Calculated properties

cubic GaSn₃ (Fm3̄m), at p = 1.5 GPa by DFT-PBE (remark: doubtful) => mean Fermi velocity 11.18 10⁵ m/s
tetragonal W₂CoNi (P4/mmm) by DFT-PBE (remark: not the ground state; doubtful) => mean Fermi velocity 2.815 10⁵ m/s
orthorhombic Ga₂AsSb (Pmm2), using the Al₂AsSb cell parameters by DFT (LDA) (remark: doubtful) => mean Fermi velocity 9.693 10⁵ m/s
tetragonal CaTe₃ (P4/mmm) by DFT (LDA) => mean Fermi velocity 15.28 10⁵ m/s
Heusler TiCo2Sn (Fm-3m), at 3 GPa by DFT-PBE => mean Fermi velocity 3.319 10⁵ m/s, largest spin moment on one atom 1.040 μB, Drude plasma energy (mean over directions) 2.704 eV, resistivity times mean free path, ρλ (mean over directions) 26.70 10⁻¹⁶ Ω m²; vs experimental value: TiCo2Sn (Fm-3m) at ambient pressure: ordered moment = 1.03 μB (for Co, Moment per Co)
tetragonal AgCuF₂ (P4/mmm) by DFT-PBE => mean Fermi velocity 1.719 10⁵ m/s
CsCl-type CuZr, biaxially strained by +2% in the (111) plane, cell otherwise fixed by DFT-r2SCAN => mean Fermi velocity 2.781 10⁵ m/s
tetragonal copper gallium oxide (I4mm), at p = 12 GPa by DFT (LDA) => mean Fermi velocity 5.907 10⁵ m/s
NiSc (Pm-3m), +3% biaxial strain in the (001) plane by WC => mean Fermi velocity 5.686 10⁵ m/s
hexagonal hafnium nitride (P6₃/mmc), -1.6% [0001] uniaxial strain by DFT-r2SCAN (remark: doubtful) => mean Fermi velocity 7.189 10⁵ m/s
trigonal EuSnN₂ (P3m1), +1.6% equibiaxial strain in (0001) by DFT-r2SCAN => mean Fermi velocity 1.573 10⁵ m/s, largest spin moment on one atom 6.250 μB
Heusler Ru₂FeSi, using the Ru₂GeSi cell parameters by DFT-PBE => mean Fermi velocity 3.272 10⁵ m/s, spin polarisation near the Fermi level 59.23 %, largest spin moment on one atom 2.989 μB, Drude plasma energy (mean over directions) 4.183 eV, resistivity times mean free path, ρλ (mean over directions) 11.22 10⁻¹⁶ Ω m²; vs experimental value: unstrained Ru2FeSi (Heusler, L21/B2, Fm-3m): ordered moment = 3.7 μB (for Fe, 4.2 K)
copper by TPSS (remark: doubtful) => mean Fermi velocity 11.04 10⁵ m/s
rhombohedral PtCrO₂ (R3̄m), using the PtCoO₂ cell parameters by DFT-PBEsol (remark: doubtful) => mean Fermi velocity 4.467 10⁵ m/s
L10 NiCu (P4/mmm), -2.4% biaxial strain in the (001) plane, other dimensions held by DFT (LDA) => mean Fermi velocity 3.336 10⁵ m/s, energy relative to the unstrained cell 19.14 meV/atom, mean in-plane stress, positive in tension -13.27 GPa
tetragonal TlAlAs₂ (P4/mmm), at p = 4.5 GPa by PBE+D3(BJ) => mean Fermi velocity 9.420 10⁵ m/s
hexagonal ZrTiN₂ (P6̄m2) by r2SCAN+rVV10 (remark: doubtful) => mean Fermi velocity 4.351 10⁵ m/s
orthorhombic La₂ScTa (Pmm2) by DFT-PBE (remark: doubtful) => mean Fermi velocity 2.425 10⁵ m/s
rhombohedral Gd₂SeP (R3̄m), biaxially strained by +1.5% in the (0001) plane, cell otherwise fixed by DFT-PBEsol => mean Fermi velocity 3.769 10⁵ m/s, largest spin moment on one atom 6.761 μB, energy relative to the unstrained cell 5.713 meV/atom, mean in-plane stress, positive in tension 2.654 GPa
trigonal Nb₂CN (P3m1), -1.5% equibiaxial strain in (0001) by DFT-PBEsol (remark: doubtful) => mean Fermi velocity 3.462 10⁵ m/s, energy relative to the unstrained cell 1.674 meV/atom
Mn2PtPd (Pmmm) by DFT-PBE (remark: not the ground state; doubtful) => mean Fermi velocity 5.721 10⁵ m/s
dhcp gold, -0.75% [0001] uniaxial strain by PW91 => mean Fermi velocity 13.04 10⁵ m/s
Ge (P63/mmc) by DFT-r2SCAN (remark: doubtful) => mean Fermi velocity 13.06 10⁵ m/s
δ′-NbN (P63/mmc) by LDA (VWN) (remark: doubtful) => mean Fermi velocity 4.463 10⁵ m/s